DFT results

Within DFT-HSE06, ordered Ba0.5Ca0.5S (space group R-3m) is found to have a calculated smallest direct gap of 3.550 eV.

Sr2OBrI (space group C2/m) was studied in DFT-HSE06, where its calculated smallest direct gap equals 4.801 eV.

Mg3Zn4O7 (space group R3m) was studied in HISS, where its calculated smallest direct gap equals 3.899 eV.

Within PBE0-1/3, MgBi2O6 (space group P42/mnm) (+2% uniaxial strain along [001]) is found to have a calculated smallest direct gap of 2.249 eV. In experiments on unstrained MgBi2O6 (P42/mnm), the band gap is 1.8 eV (powder, optical band gap).

Within evGW0@r2SCAN, ordered BaAs0.5P3.5 (space group P1) is found to have a calculated smallest direct gap of 1.598 eV.

Within TPSSh, KLiSe (space group P-6m2) is found to have a calculated smallest direct gap of 3.186 eV.

Al2ZrO5 (space group Cmcm) (+1% biaxial strain in the (001) plane) was studied in evGW0@r2SCAN, where its calculated smallest direct gap equals 7.340 eV.

Sc2Se3 (scandium sesquiselenide) (space group P21/m) was studied in LC-ωPBE, where its calculated smallest direct gap equals 6.192 eV. Measurements on Sc2Se3 (Fddd) find a band gap of 2.13 eV.

BeHg3S4 (space group I-42m) was studied in DFT-r2SCAN, where its calculated smallest direct gap equals 0.794 eV.

ScAgSeTe (space group R-3m) was studied in r2SCAN+SOC, where its calculated smallest direct gap equals 1.293 eV.

Within MGGAC, Sc2CaSnO6 (space group R3) is found to have a calculated smallest direct gap of 4.784 eV.

Within rVV10, 2H-stannic sulfide (space group P-3m1) (under biaxial strain of -1.6% in the (10-10) plane) is found to have a calculated smallest direct gap of 1.147 eV. Measurements on unstrained SnS2 (CdI2 type, P-3m1) find a smallest direct gap of 2.88 eV (single crystal, forbidden direct transitions, optical absorption).